With r²SCAN, we obtain for HoPtSb in F-43m a shear modulus of 55 GPa and a Young's modulus of 142 GPa. With HSE06, we obtain for SrP$_{2}$ in P2$_{1}$/c a magnetic moment of 0.00 μB/atom. Calculations on W$_{11}$MoO$_{36}$ in Pmmm with r²SCAN+rVV10 yield a magnetic moment of 0.00 μB/atom. With r²SCAN+rVV10, we obtain for NdMnSi$_{2}$ in Cmcm (remark: 4f moments left out) a largest atomic moment of 3.17 μB, a magnetisation of 0.00 T, a size of the spin polarisation at Fermi level of 0.00 % and a lead of parallel spins over the best other order of -55 meV per magnetic atom. In the lab, it shows an ordered moment of 2.29 μB (for Mn, give or take 0.2, at 2 K, by neutron diffraction, on a powder) and a net moment of 1.02 μB/atom (extrapolated to infinite field, at 4.2 K, by magnetic measurements, on a polycrystal). With RPBE, we obtain for the (111) surface of LiAu7 in Fm-3m an adsorption energy of H by RPBE of 0.18 eV, an adsorption energy of Cl by RPBE of -0.45 eV and an adsorption energy of H less that of Cl by RPBE of 0.63 eV. Calculations on Ag$_{2}$Al$_{2}$TeS$_{3}$ in C2 with HSE06 yield a theoretical band gap of 2.62 eV. With r²SCAN+rVV10, we obtain for MnPS$_{3}$ in C2/m a magnetic moment of 0.00 μB/atom. With r²SCAN, we obtain for MoCoP in Pnma a density of 8.61 g/cm³, an energy above competing phases of -84 meV/atom, a cohesive energy of 5.14 eV/atom and a states at Fermi level of 0.36 per eV per atom. Calculations on tetragonal Sr$_{8}$Fe$_{8}$O$_{23}$ with r²SCAN yield an elongation of the equilibrium shape of 1, a flatness of the equilibrium shape of 1.05, a share of the equilibrium shape on its main form of face of 32 %, a mean surface energy of the equilibrium shape of 1.17 J/m² and a formation energy of a 5 nm particle of -2.204 eV per atom. Calculations on FeB-type TiB (201) with r²SCAN yield a surface energy of 3.28 J/m2. Calculations on a Br-on-S substitution in Hg$_{3}$ZnS$_{4}$ in P-43m with a hydrogen-like model (on r²SCAN+rVV10's band mass) (remark: a hydrogen-like estimate) yield a defect's donor level, below the conduction-band bottom of 0.00 eV and a defect's deepest level, from the nearer band edge of 0.00 eV. With r²SCAN, we obtain for Pd$_{5}$Zn$_{2}$Al in Pbam a formation energy of -0.65 eV/atom. With r²SCAN, we obtain for ScZr$_{2}$In in P4/mmm a surface energy of the lowest termination of the easiest face of 1.13 J/m² and a work function of the lowest termination of the easiest face of 3.43 eV. Calculations on Ba$_{5}$Rh$_{14}$B$_{10}$ (115) in Fmmm with r²SCAN yield a surface energy of 1.20 J/m2. With DD-r²SCANH, we obtain for CsNdS$_{2}$ in P6$_{3}$/mmc (remark: 4f levels left out) a theoretical band gap of 3.77 eV. With the study of doping limits (r²SCAN, against HSE06's band edges), we obtain for YGaN$_{2}$ in Pna2$_{1}$ a n-type doping limit below the conduction-band bottom of 0.04 eV and a p-type doping limit above the valence-band top of 0.85 eV.